DFT (r2SCAN) gives the (010) surface plane of InAlTe<sub>3</sub> [P2<sub>1</sub>/c] (4.1 Å thick) a calculated energy band gap of 2.0 eV. DFT-PBEsol gives Ta3Zn2N [P4132] a calculated energy band gap of 0.0 eV. DFT-PBEsol predicts that the (110) surface plane of YSc<sub>2</sub>CuAl<sub>3</sub>Ge<sub>2</sub> [Amm2] (7.6 Å thick) has a calculated energy band gap of 0.0 eV. hybrid DFT (HSE06) gives the (110) surface plane of Pd<sub>4</sub>Cu<sub>5</sub> [I4/mmm] (11.3 Å thick) a calculated energy band gap of 0.0 eV. HISS gives the (100) surface of TlSe-type InGaTe2 [I4/mcm] (12.4 Å film) a calculated energy band gap of 0.7 eV. DFT (r2SCAN) predicts that ZrTiCo<sub>2</sub>Ge<sub>2</sub> [Pmn2<sub>1</sub>] has a calculated energy band gap of 0.0 eV. DFT (LDA) predicts that the (100) surface plane of VCu<sub>3</sub>O<sub>6</sub> [Cmc2<sub>1</sub>] (7.9 Å thick) has a calculated energy band gap of 0.0 eV. HISS predicts that the (010) surface plane of YIrGe [Pnma] (8.5 Å thick) has a calculated energy band gap of 0.0 eV. TASK gives Cd4MgS3Se2 [Cm] a calculated energy band gap of 2.7 eV. DFT (r2SCAN) gives the (110) surface of Sc3PdNi2 [P4/mmm] (4.5 Å film) a calculated energy band gap of 0.0 eV. hybrid DFT (HSE06) gives the (10-10) surface of La3CoGa3Ge2 [P-62m] (18.6 Å film) a calculated energy band gap of 0.0 eV. vdW-DF2 predicts that LiLuTe<sub>2</sub> [R-3m] has a calculated energy band gap of 1.1 eV. DFT (r2SCAN) predicts that the (110) surface of KVCl6 [F-43m] (6.8 Å film) has a calculated energy band gap of 1.1 eV. DFT (LDA) predicts that hexagonal La3MnInS7 [P63] (remark: not the ground state; doubtful) has a calculated energy band gap of 0.8 eV. HSE12s+SOC predicts that the (101) surface plane of SrGaAlS<sub>4</sub> [P4/nbm] (9.2 Å thick) has a calculated energy band gap of 3.6 eV. rev-vdW-DF2 predicts that a two-dimensional crystal of PbZnSe<sub>2</sub> [P6<sub>3</sub>mc] (3 ML) has a calculated energy band gap of 0.0 eV. DFT (r2SCAN) gives CaTaNbRu<sub>3</sub> [I4/mmm] a calculated energy band gap of 0.0 eV. hybrid DFT (HSE06) predicts that the (100) surface plane of RbCuO<sub>2</sub> [Cmcm] (12.1 Å thick) has a calculated energy band gap of 2.5 eV. hybrid DFT (HSE06) predicts that Fr<sub>4</sub>RbBr<sub>5</sub> [Immm] has a calculated energy band gap of 5.0 eV. HSE12s predicts that Pd<sub>8</sub>Au<sub>2</sub>Te [C2/m] has a calculated energy band gap of 0.0 eV. HISS+SOC gives ordered HfS<sub>1.5</sub>Te<sub>0.5</sub> [C2/m] a calculated energy band gap of 0.7 eV. HSEsol predicts that the (010) surface plane of Mg<sub>2</sub>ZnTe<sub>3</sub> [Cc] (13.4 Å thick) has a calculated energy band gap of 2.9 eV. DFT-PBEsol predicts that Hf2TlC [P63/mmc] has a calculated energy band gap of 0.0 eV. hybrid DFT (HSE06) predicts that the (100) surface plane of CaScTiPt<sub>2</sub> [I-4m2] (8.7 Å thick) has a calculated energy band gap of 0.0 eV. DFT (r2SCAN) gives ordered In<sub>0.5</sub>Ga<sub>0.5</sub>Se [Pmm2] a calculated energy band gap of 1.1 eV. DFT (r2SCAN) predicts that IrSiTe [P21/c] has a calculated energy band gap of 1.1 eV. DFT-PBEsol gives Ag<sub>3</sub>Sn [I4/mmm] a calculated energy band gap of 0.0 eV. Experimentally, Ag3Sn (Pmmn) has a band gap of 0 eV (a metal, no gap). hybrid DFT (HSE06) predicts that the (001) surface plane of calcium ruthenium trioxide (CaRuO<sub>3</sub>) [Pnma] (7.9 Å thick) has a calculated energy band gap of 0.0 eV. Experiment gives bulk CaRuO3 (Pnma) a band gap of 0 eV (a metal, no gap). HSEsol+SOC predicts that the (11-20) surface plane of RbMgIrCl<sub>6</sub> [P312] (6.3 Å thick) has a calculated energy band gap of 2.3 eV. HSEsol predicts that Sc<sub>4</sub>Ni<sub>5</sub>Zn [P4/mmm] has a calculated energy band gap of 0.0 eV. hybrid DFT (HSE06) predicts that the (111) surface of Pd2Ni6N [Fm-3m] (12.7 Å film) has a calculated energy band gap of 0.0 eV. DFT-PBEsol predicts that the (001) surface plane of zirconium dodecaboride (ZrB<sub>12</sub>) [Fm-3m] (7.4 Å thick) has a calculated energy band gap of 0.0 eV. Experiment gives bulk ZrB12 (Fm-3m) a band gap of 0 eV (a metal, no gap).